## strontium pyrophosphate (C2/m), strained +2.25% in shear between [001] and [010]
LDA results
calculated minimum direct band gap: 4.979 eV

## AuIrTe2 (R-3m)
r²SCAN results
calculated minimum direct band gap: 1.377 eV

## Li5PS (P4/mmm), +1.6% uniaxial deformation along [001], cell otherwise fixed
DSH results
calculated minimum direct band gap: 3.419 eV

## ruthenium tetracarbonyl (Ibam)
HSE results
calculated minimum direct band gap: 3.134 eV

## Y2GeO5 (Cmc21), +2% biaxial strain in the (001) plane
SCAN0 results
calculated minimum direct band gap: 4.836 eV

## NaGaAs (C2/m), -3% biaxial strain in the (001) plane, other dimensions held
GGA-PBEsol results
calculated minimum direct band gap: 0.609 eV

## Al3PSb2 (I-4m2), at 6 gigapascals
HSE results
calculated minimum direct band gap: 1.468 eV

## Na2TlInBr4 (P2/m), -1.5% [100] uniaxial strain
N12 results
calculated minimum direct band gap: 2.668 eV

## Cs2Pb2I2Cl3Br (Amm2)
r²SCAN+rVV10 results
calculated minimum direct band gap: 2.090 eV

## HfTiGe2O8 (I-4), at 2 gigapascals
HSE results
calculated minimum direct band gap: 4.385 eV

## Sr2Sn4Te5S (C2/m)
GGA-PBEsol results
calculated minimum direct band gap: 0.580 eV

## Mg2Cd4ZnSe7 (R3m)
HSE12s results
calculated minimum direct band gap: 1.980 eV

## CdHfN2 (R-3m), +1.6% (0001) biaxial strain, out-of-plane dimension fixed
r²SCAN results
calculated minimum direct band gap: 2.410 eV

## Rb2PdH6 (Fm-3m), +0.8% uniaxial strain along [110]
HSE results
calculated minimum direct band gap: 4.508 eV

## CaPtSe6 (P-1), in the unit cell of BaPtSe6
r²SCAN results
calculated minimum direct band gap: 1.036 eV

## BiMoN3 (Cmcm), ε_biax = -2% in the (001) plane
HSE results
calculated minimum direct band gap: 1.815 eV
strain energy per atom: 8.197 meV per atom
mean biaxial stress (tension positive): -4.909 GPa

## ordered Ge0.25Si0.75 (P-4m2), ε_biax = +1.5% in the (001) plane
sX-LDA results
calculated minimum direct band gap: 0.680 eV

## cadmium sulphide (R3m), +2.25% (0001) biaxial strain, out-of-plane dimension fixed
HSE results
calculated minimum direct band gap: 2.029 eV
strain energy per atom: 10.46 meV per atom
mean biaxial stress (tension positive): 2.791 GPa
experiment: unstrained CdS (P63mc): band gap = 2.4 eV (295 K)

## In2Ga2P3As (Cmm2)
HSE results
calculated minimum direct band gap: 1.485 eV

## cadmium gallate (P-42m), +2.4% (001) biaxial strain, out-of-plane dimension fixed
HSE results
calculated minimum direct band gap: 2.983 eV
experiment: unstrained CdGa2O4 (Fd-3m): band gap = 3.5 eV (powder, diffuse reflectance)

## Ag2HgSiSe2Te2 (Fmm2)
HISS results
calculated minimum direct band gap: 1.058 eV

## ZrTi2Ni3Si3 (P3m1), ε_biax = +1.5% in the (0001) plane
GW (G0W0 from r²SCAN) results
calculated minimum direct band gap: 1.487 eV

## Ba2Ag2S2Se (C2/m), +3% (001) biaxial strain, out-of-plane dimension fixed
DSH results
calculated minimum direct band gap: 2.625 eV

## ScFBrI (R3m)
rVV10 results
calculated minimum direct band gap: 1.486 eV

## Na2AgCl3 (Immm), +2% biaxial strain in the (001) plane, other dimensions held
PBE0 results
calculated minimum direct band gap: 5.142 eV
strain energy per atom: 3.587 meV per atom
mean biaxial stress (tension positive): 1.228 GPa

## K3BrI2 (P-3m1)
PBEsol+D3(BJ) results
calculated minimum direct band gap: 3.951 eV

## Si2CN4 (Aea2), +2.25% shear strain between [001] and [100]
HSE results
calculated minimum direct band gap: 5.821 eV

## tetragonal YOF (P4/nmm)
GGA-PBEsol results
calculated minimum direct band gap: 5.289 eV
experiment: YOF (R-3m): band gap = 7.2 eV (powder)

## Ag2ZnSiS4 (Pmn2_1), ε_biax = +2% in the (001) plane
r²SCAN results
calculated minimum direct band gap: 1.787 eV
experiment: unstrained Ag2ZnSiS4 (Pc): optical gap = 3.28 eV

## calcium titanate (R-3), in the unit cell of CaZrO3
PBE0+SOC results
calculated minimum direct band gap: 5.871 eV
experiment: unstrained CaTiO3 (orthorhombic perovskite, Pnma): smallest direct gap = 3.5 eV (Gamma-Gamma, approximate)

## Li2MgSnSe4 (P2/m)
HSE results
calculated minimum direct band gap: 0.937 eV
experiment: Li2MgSnSe4 (orthorhombic diamond-like, Pmn21): band gap = 2.62 eV (powder, 300 K, UV-vis-NIR diffuse reflectance)

## Rb2Na2HfS4 (C222)
HISS+SOC results
calculated minimum direct band gap: 4.319 eV
hole effective mass (harmonic mean over directions): 1.780 m_0